Within SevenNet-0 (machine-learned potential), GaInNSb in Pmm2 (remark: doubtful: it relaxed to a cell whose proportions differ from the given one's by over 8%) is found to have a GH of 6.93 GPa and an E_Hill of 19.47 GPa.

ScTaO4 in Cmc21 (at 15 GPa) was studied in DFT (r2SCAN), where its a equals 3.694 Å, its cell length b equals 14.70 Å, its length of lattice vector c equals 5.036 Å, its density equals 7.041 g/cc, its average nearest-neighbor distance ⟨dNN⟩ equals 1.924 Å and its min. Sc–1NN distance equals 2.020 Å.

Within PBE+rVV10L, GaInTe₃ in P6₃/mmc is found to have a theoretical Eg of 0.00 eV.

Within DFT (PBE), AlGaAs2 in P3m1 is found to have a minimum optical phonon frequency ω_min at the Γ point (imaginary modes negative) of 51.35 1/cm.

ordered Sn₀.₁₂₅Si₀.₈₇₅ in P4̄3m (uniaxially strained by +1.5% along [110], zero transverse strain) was studied in DFT (r2SCAN), where its theoretical Eg equals 0.36 eV.

Within PBE+U, FeLi₃O₃ in Pnma is found to have an average volume per atom of 10.2 A^3/atom.

Within DFT (PBEsol), C2SiN4 in Pm is found to have a density of 3.447 g/cc, an average nearest-neighbor distance ⟨dNN⟩ of 1.502 Å, an a of 6.670 Å, a cell length b of 2.590 Å, a length of lattice vector c of 6.740 Å and a conventional unit-cell parameter β of 116.5 deg.

B₃N₂P in Imm2 (-1.6% uniaxial deformation along [100]) was studied in DFT (r2SCAN), where its longest N–neighbour distance in the first coordination sphere equals 1.648 Å and its strain averaged over the two transverse directions equals 0.174 %.

In the lab, K2PdBr4 (P4/mmm) shows an optical gap of 1.82 eV (single crystal, 8 K, optical absorption). Within HSE06@PBE, potassium tetrabromopalladate(II) in P4/mmm is found to have a theoretical Eg (direct) of 2.615 eV.

An isolated sheet of tungsten diselenide was studied in PET-MAD-S 1.6 (machine-learned potential) (remark: without LO-TO splitting), where its highest-frequency Γ mode without LO–TO splitting equals 287 1/cm.

sodium oxide in Pn3̄m was studied in PET-OMAD-S+D3(BJ) (machine-learned potential), where its GH equals 16.82 GPa, its E_Hill equals 43.58 GPa, its elastic stiffness coefficient c11 equals 41.54 GPa, its elastic stiffness coefficient c12 equals 32.57 GPa, its elastic stiffness coefficient c44 equals 37.22 GPa and its ν (Hill average) equals 0.296.

zirconium germanate in P4̄m2 was studied in DFT (PBE) (remark: doubtful), where its harmonic average of the effective mass of holes over crystal directions equals 1.641 m_e.

Within DFT (PBE), Ti₂NiCrO₆ in R3 (remark: not the ground state) is found to have a density of 4.909 g/cc, an average nearest-neighbor distance ⟨dNN⟩ of 1.937 Å, an a of 5.052 Å, a length of lattice vector c of 13.88 Å and a mean bond length between the Cr site and its 6 nearest neighbours of 2.011 Å.

Measurements on RbMnBr3 (CsNiCl3 type, P63/mmc) find an ordered moment of 3.6 μB (for Mn, extrapolated to 0 K, neutron diffraction). Within LDA+U, rubidium manganese bromide in P6₃/mmc (moments aligned ferromagnetically) is found to have a highest spin magnetic moment among all atomic sites of 4.550 Bohr magnetons.

Within DFT (PBEsol), CuCo in R3̄m is found to have a total magnetic moment per atom of 0.78 Bohr magnetons per atom.

Within DFT (PBEsol), Zn₂Li in P6/mmm is found to have a bulk modulus of 58 GPa.